Calculated properties

formula & symmetry & system & theory & remark & result & measured \\
\hline
TlGaPAs & R3m, #160 & - & DFT (PBE) & - & calculated HOMO-LUMO gap 0.000 eV & - \\
rock-salt nickel hydride (001) surface & - & 11.2 Å film & DFT (PBEsol) & doubtful: it includes the strain energy of another functional's geometry & E_surf 1.63 J/m^2 & - \\
GeSi3O8 & Immm & (010) surface, 9.0 Å film & DFT (PBEsol) & - & E_surf 1.36 J/m^2 & - \\
HfGe2 & Cmcm & neutral Ge vacancy (8-fold site), 30-atom cell & DFT (PBEsol) & - & DOS near E_F (about ±0.4 eV) 0.276 states/eV per atom & - \\
KBBF (KBe2BO3F2) & R32, #155 & point defect Si_B, 1 in 4 & DFT (PBE) & - & length of lattice vector a 4.505 Å; unit cell dimension c 19.70 Å; average bond length at the dopant site (3 nearest neighbors) 1.642 Å; relative variation of the volume per atom 3.192 % & - \\
NbCu & P63/mmc & - & DFT (PBE) & doubtful & DOS near E_F (about ±0.2 eV) 0.601 states/eV per atom; mean magnitude of the group velocity on the Fermi surface 2.839 10⁵ m/s & - \\
ordered In0.5Ga0.5Se & R3m, #160 & - & DFT (LDA) & doubtful: it includes the strain energy of another functional's geometry & enthalpy of formation -0.47 eV atom⁻¹ & - \\
CdHg2Zn2Te5 & Cm, #8 & neutral point defect Hg_Zn (site 2 of 2), 30-atom cell & DFT (LDA) & - & calculated HOMO-LUMO gap 0.081 eV & - \\
Ge3Sn & P3m1 & Al substituting for Ge (next to 1 Ge and 3 Sn), 1 in 27 & SCAN & - & DOS near E_F (about ±0.4 eV) 0.122 states/eV per atom & - \\
Zr2S3Se & P3m1 & neutral Se vacancy, 24-atom cell, from the pure elements & SevenNet-0+D3(BJ) (machine-learned potential) & - & defect formation energy 2.55 eV & - \\
B1 lithium bromide (001) surface & - & 13.8 Å film & DFT (r2SCAN) & - & conduction band minimum below the vacuum level 1.18 eV & - \\
wurtzite zinc telluride (11-20) surface & - & 8.7 Å film & hybrid DFT (HSE06) & - & calculated energy band gap 2.86 eV & ZnTe (P63mc): optical gap 3.13 eV (nanostructure, 1.5 nm, (11-20) face, UV-Vis absorption) \\